DFT-LDA run on Ba3Cu [Cmmm], lattice parameters set to Ba3Ni values finished: electronic DOS in a window of about ±0.2 eV centered on the Fermi energy = 1.361 states/eV per atom, average v_F = 2.204 10⁵ m/s
PBEsol+SOC run on CeScSi [I4/mmm] finished: electronic DOS in a window of about ±0.2 eV centered on the Fermi energy = 3.165 states/eV per atom, max. atomic spin moment m_s = 0.588 μ_B, largest single-atom μ_orb (magnitude) = 0.423 μ_B; vs experiment: CeScSi (P-1): ordered moment 1.51 μB (for Ce, 1.5 K, neutron powder diffraction)
GGA-PBEsol run on Cr3Fe [Cmcm], -2.4% biaxial strain in the (001) plane (remark: doubtful: the cells may be in different spin or electronic states, so their differences needn't come from the stated change) finished: electronic DOS in a window of about ±0.2 eV centered on the Fermi energy = 1.174 states/eV per atom
r2SCAN meta-GGA run on TiFeN [P4/nmm] finished: electronic DOS in a window of about ±0.2 eV centered on the Fermi energy = 0.445 states/eV per atom, spin polarization ratio near the Fermi energy = -21.94 %, polycrystalline shear modulus in the Voigt-Reuss-Hill approximation = 141.3 GPa, E_VRH = 345.8 GPa, stiffness matrix element C11 = 383.5 GPa, stiffness matrix element C12 = 136.5 GPa
optB86b-vdW run on plutonium monoantimonide [P4/mmm] finished: electronic DOS in a window of about ±0.2 eV centered on the Fermi energy = 2.431 states/eV per atom, average v_F = 1.336 10⁵ m/s, spin polarization ratio near the Fermi energy = 80.48 %, max. atomic spin moment m_s = 5.462 μ_B; vs experiment: PuSb (Fm-3m): ordered moment 0.63 μB (for Pu)
TPSS run on Hf2Zr2CN3 [P3m1], +3% equibiaxial strain in (0001) finished: electronic DOS in a window of about ±0.2 eV centered on the Fermi energy = 0.254 states/eV per atom
HSE06 hybrid DFT run on Mn2Al [I4/mmm] finished: electronic DOS in a window of about ±0.2 eV centered on the Fermi energy = 0.791 states/eV per atom, average v_F = 3.162 10⁵ m/s, polycrystalline shear modulus in the Voigt-Reuss-Hill approximation = 142.5 GPa, E_VRH = 349.1 GPa, stiffness matrix element C11 = 384.5 GPa, stiffness matrix element C12 = 64.22 GPa
DFT-LDA run on TaCu2Al [P63/mmc] finished: electronic DOS in a window of about ±0.2 eV centered on the Fermi energy = 0.278 states/eV per atom
r2SCAN meta-GGA run on Ni2CoCuSn4 [P-3m1], lattice parameters set to Ni2AuCuSn4 values finished: electronic DOS in a window of about ±0.2 eV centered on the Fermi energy = 0.627 states/eV per atom
HSE06 hybrid DFT run on MnRh2Ni6 [C2/m] finished: electronic DOS in a window of about ±0.2 eV centered on the Fermi energy = 0.375 states/eV per atom, spin polarization ratio near the Fermi energy = -35.57 %, max. atomic spin moment m_s = 3.900 μ_B
r2SCAN meta-GGA run on La2Pd4Sn3Si [P-4m2] finished: electronic DOS in a window of about ±0.2 eV centered on the Fermi energy = 0.504 states/eV per atom
r2SCAN meta-GGA run on UV2 [Fd-3m] finished: electronic DOS in a window of about ±0.2 eV centered on the Fermi energy = 1.816 states/eV per atom
OFR2 run on CeAuOS [Cmme], [010]–[001] shear strain: +5.4% (remark: doubtful: the cells may be in different spin or electronic states, so their differences needn't come from the stated change) finished: electronic DOS in a window of about ±0.2 eV centered on the Fermi energy = 0.655 states/eV per atom, spin polarization ratio near the Fermi energy = 72.11 %, max. atomic spin moment m_s = 0.780 μ_B
WC run on TiAl3-type TaPd3, +2.4% uniaxial strain parallel to [100] finished: electronic DOS in a window of about ±0.2 eV centered on the Fermi energy = 0.375 states/eV per atom, average v_F = 5.137 10⁵ m/s
PBEsol+D3(BJ) run on Hg2ZnSb2 [P3m1] finished: electronic DOS in a window of about ±0.2 eV centered on the Fermi energy = 0.424 states/eV per atom
N12 run on Sc3Hf2N4 [R-3m] finished: electronic DOS in a window of about ±0.2 eV centered on the Fermi energy = 0.333 states/eV per atom